{"formula": "Ti6AgGe", "sg": "P-6m2", "xc": "PET-OMat-S (machine-learned potential)", "elastic stiffness coefficient c44 [GPa]": 47.06, "Poisson's ratio (Hill)": 0.330, "polycrystalline longitudinal elastic wave velocity vl [km/s]": 5.505, "S-wave velocity of the polycrystalline material [km/s]": 2.771, "Debye temperature derived from elastic moduli [K]": 362.3}
{"formula": "ZnIn2SnO6", "sg": "R-3", "xc": "r2SCAN meta-GGA", "D_calc [g/cc]": 6.848, "average nearest-neighbor distance ⟨dNN⟩ [Å]": 2.081, "cell parameter a [Å]": 5.426, "cell parameter along the c axis [Å]": 14.54, "⟨dNN⟩ (Sn site, 6-fold coordination) [Å]": 2.072}
{"formula": "YCuSe2", "sg": "P2/m", "xc": "GGA-PBEsol", "CBM effective mass [m₀]": 0.26}
{"formula": "Föppl-structure lithium peroxide", "case": "+1.6% biaxial strain in the (0001) plane", "xc": "r2SCAN meta-GGA", "mean κ_lat (T = 300 K) [W/(m·K)]": 5.633, "phonon thermal conductivity perpendicular to the c-axis at 300 K [W/(m·K)]": 6.202, "κl,avg (300 K, no isotope scattering) [W/(m·K)]": 5.689}
{"formula": "Cd4S2SeTe", "sg": "P3m1", "xc": "DFT-LDA", "remark": "doubtful: it includes the strain energy of another functional's geometry", "formation energy from the elements [eV per atom]": -0.5}
{"formula": "Mg4Rh3Ni", "sg": "R-3m", "xc": "GGA-PBEsol", "remark": "without LO-TO splitting", "highest phonon wavenumber at q = 0 (without LO–TO splitting) [cm^-1]": 328}
{"formula": "zircon-type calcium chromate", "xc": "GGA-PBEsol", "cell parameter a [Å]": 7.226, "cell parameter along the c axis [Å]": 6.222, "D_calc [g/cc]": 3.191, "average nearest-neighbor distance ⟨dNN⟩ [Å]": 1.767, "distance from chromium to the closest atom in its first coordination shell [Å]": 1.645, "maximum first-shell Cr–neighbour separation r_max [Å]": 1.645, "measured": "a = 7.242, c = 6.29 Å (chromatite), density 3.142 g/cm³ (chromatite, X-ray density from cell)"}
{"formula": "KClF2", "sg": "R-3m", "xc": "PET-MAD-S 1.6 (machine-learned potential)", "formation energy from the elements [eV per atom]": -1.8}
{"formula": "defect stannite zinc gallium selenide", "xc": "HSE06 hybrid DFT", "formation energy from the elements [eV per atom]": -0.8}
{"formula": "Zr2MoAu", "sg": "P4/mmm", "xc": "HSE06 hybrid DFT", "remark": "without LO-TO splitting", "highest phonon wavenumber at q = 0 (without LO–TO splitting) [cm^-1]": 236}
{"formula": "K2CdThTeS3", "sg": "Pm", "xc": "GGA-PBEsol", "total (electronic + ionic) dielectric constant": 13}
{"formula": "Cd3ZnSTe3", "sg": "R3m", "case": "-3% biaxial strain in the (11-20) plane", "xc": "HSE06 hybrid DFT", "atomic volume [A^3/atom]": 30}
{"formula": "ordered AgI0.25Cl0.75", "sg": "Pm-3m", "xc": "r2SCAN meta-GGA", "atomic volume [A^3/atom]": 23}
{"formula": "Ge2BiNbO6", "sg": "R3", "xc": "r2SCAN meta-GGA", "remark": "doubtful: it includes the strain energy of another functional's geometry", "formation energy from the elements [eV per atom]": -1.7}
{"formula": "MoWGe4", "sg": "Cmmm", "case": "at 9 GPa", "xc": "r2SCAN meta-GGA", "lowest zone-center optical phonon frequency (negative if imaginary) [cm^-1]": 135.6}
{"formula": "calcite CaCO3", "sg": "R-3c", "case": "at 7.5 GPa", "xc": "GGA-PBEsol", "remark": "without LO-TO splitting", "highest phonon wavenumber at q = 0 (without LO–TO splitting) [cm^-1]": 1474, "measured": "CaCO3 (calcite, R-3c): highest zone-centre phonon 1440 cm⁻¹ (powder, film, micro-Raman)"}
{"formula": "B1 zirconium carbide", "case": "-1% uniaxial strain along [111]", "xc": "GGA-PBEsol", "theoretical band gap [eV]": 0.0}
{"formula": "Mg2SnGeN4", "sg": "Pmn21", "case": "-0.5% uniaxial strain along [100]", "xc": "r2SCAN meta-GGA", "atomic volume [A^3/atom]": 13}
{"formula": "Ag3CuCl4", "sg": "I-42m", "xc": "HSE06 hybrid DFT", "formation energy from the elements [eV per atom]": -0.6}
{"formula": "MnPtO4", "sg": "I41md", "xc": "MACE-MPA-0 (machine-learned potential)", "lowest zone-center optical phonon frequency (negative if imaginary) [cm^-1]": 82.50}
{"formula": "ZnCdHgSe2Te", "sg": "Cm", "xc": "HSE06 hybrid DFT", "atomic volume [A^3/atom]": 29}
{"formula": "Ti6AuPd", "sg": "Pm-3", "xc": "PET-OMAD-S (machine-learned potential)", "B0 [GPa]": 134}
{"formula": "ordered LiCl0.5Br0.5", "sg": "P-4m2", "case": "at 1 GPa", "xc": "DFT-LDA", "one-third of the trace of the high-frequency dielectric tensor": 2.760, "mean long-wavelength refractive index": 1.661, "extraordinary minus ordinary refractive index": -0.002}
{"formula": "AlSnTe3", "sg": "P-31m", "case": "+2% biaxial strain in the (0001) plane", "xc": "rVV10", "lowest zone-center optical phonon frequency (negative if imaginary) [cm^-1]": 21.38}
{"formula": "K3BiSe4", "sg": "Cmmm", "xc": "r2SCAN meta-GGA", "remark": "doubtful", "density of states N(E) averaged over approximately EF ± 0.2 eV [states/eV per atom]": 0.641}
{"formula": "In4AlPAs4", "sg": "Imm2", "case": "+3% uniaxial strain along [100], other dimensions held", "xc": "r2SCAN meta-GGA", "lowest zone-center optical phonon frequency (negative if imaginary) [cm^-1]": 47.80}
{"formula": "Cd2HgZn2Se5", "sg": "R3m", "xc": "GAM", "formation energy from the elements [eV per atom]": -0.4}
{"formula": "Bi6WO12", "sg": "R-3", "xc": "HLE17", "CBM effective mass [m₀]": 1.05}
{"formula": "AlB4N5", "sg": "I-4", "xc": "PET-MAD-S 1.6 (machine-learned potential)", "formation energy from the elements [eV per atom]": -1.2}
{"formula": "Lu6WO12", "sg": "R-3", "xc": "r2SCAN meta-GGA", "one-third of the trace of the high-frequency dielectric tensor": 4.388, "mean long-wavelength refractive index": 2.095, "extraordinary minus ordinary refractive index": -0.045}
{"formula": "Zr8Co2CuNi", "sg": "P422", "xc": "r2SCAN meta-GGA", "formation energy from the elements [eV per atom]": -0.2}
{"formula": "CsRbK4Te2H2", "sg": "I4/mmm", "xc": "HSE06+BSE", "refractive index n at 589 nm with electron-hole interaction": 2.370}